## tetragonal In2CS [P-4m2, tetragonal]
r2SCAN results
mean atomic volume: 20.8 Å³/atom

## PbSiO3 [Pm-3m]
vdW-DF3-opt2 results
mean atomic volume: 10.3 Å³/atom
expt.: PbSiO3 (P2/c): volume = 14.93 Å³/atom (diffraction)

## orthorhombic Mg2YIn3 [Cmmm, orthorhombic]
PBEsol results
mean atomic volume: 23.0 Å³/atom

## Zr4PdAg [P4/mmm]
r2SCAN results
mean atomic volume: 20.7 Å³/atom

## tetragonal ZrNb2Al4 [I4/mmm, tetragonal]
r2SCAN results
mean atomic volume: 17.5 Å³/atom

## monoclinic LiAs (lithium monoarsenide) [P2_1/c, monoclinic]
r2SCAN results
mean atomic volume: 18.0 Å³/atom
expt.: volume = 18.01 Å³/atom (diffraction)

## monoclinic ScBiSe3 [P2_1/m, monoclinic]
SevenNet-l3i5 (machine-learned potential) results
mean atomic volume: 29.1 Å³/atom

## Ca3RhSn3 [C2/m]
PBEsol results
mean atomic volume: 26.0 Å³/atom

## orthorhombic Cu5AgZnO8 [Immm, orthorhombic]
GAM results
mean atomic volume: 13.8 Å³/atom

## hexagonal MnFe [P-6m2, hexagonal]
MEAM (force field) results
mean atomic volume: 12.0 Å³/atom

## Pd2Pt3Ni2 [Fmm2]
PBEsol results
mean atomic volume: 13.6 Å³/atom

## Cd4ZnSSe4 [R3m]
Stillinger-Weber (force field) results
mean atomic volume: 26.0 Å³/atom

## tetragonal Hf4FeZn [P4/mmm, tetragonal]
r2SCAN+rVV10 results
remark: doubtful: a missing or small moment may come from starting with too little spin, or none
mean atomic volume: 18.2 Å³/atom

## rhombohedral Mg2Pb3S4Se [R-3m, rhombohedral]
PET-MAD-S 1.6 (machine-learned potential) results
mean atomic volume: 23.5 Å³/atom

## Cs2IBr3F2 [I4mm]
r2SCAN+rVV10 results
mean atomic volume: 33.6 Å³/atom

## hexagonal Sc4InBiN2 [P-6m2, hexagonal]
r2SCAN results
mean atomic volume: 17.4 Å³/atom

## CaAu2AgZn2 [P-3m1]
PBEsol results
mean atomic volume: 18.5 Å³/atom

## cubic Co11PbSi4 [Pm-3m, cubic]
LDA results
mean atomic volume: 10.8 Å³/atom

## LiSnBr3 [Cmc21]
vdW-DF2 results
mean atomic volume: 34.3 Å³/atom

## SnGeO3 [R-3]
r2SCAN+rVV10 results
mean atomic volume: 15.2 Å³/atom

## tetragonal InAl8 [I4/mmm, tetragonal]
r2SCAN results
mean atomic volume: 17.0 Å³/atom

## tetragonal RhPt8 [I4/mmm, tetragonal]
r2SCAN+SOC results
mean atomic volume: 15.1 Å³/atom

## normal spinel magnesium orthostannate [Fd-3m, cubic]
r2SCAN results
mean atomic volume: 11.2 Å³/atom

## tetragonal Cs3InBr4 [I4/mmm, tetragonal]
PET-OMAD-S (machine-learned potential) results
mean atomic volume: 43.3 Å³/atom